Computed values

* VPd2 (Immm, No. 71): DFT-PBEsol calculated electronic band gap 0.00 eV
* SiO2 (Ama2): r2SCAN0 calculated electronic band gap 8.56 eV [expt.: SiO2 (phase not stated): band gap = 9.0 eV (indirect)]
* tetragonal strontium tin oxide: AM05 calculated electronic band gap 1.87 eV [expt.: SrSnO3 (Pnma): band gap = 3.9 eV (powder, 295 K, UV-Vis-NIR reflectance)]
* iodotrifluoromethane (Cmc2_1, No. 36), +1.5% biaxial strain in (010), no Poisson relaxation: HSEsol calculated electronic band gap 4.74 eV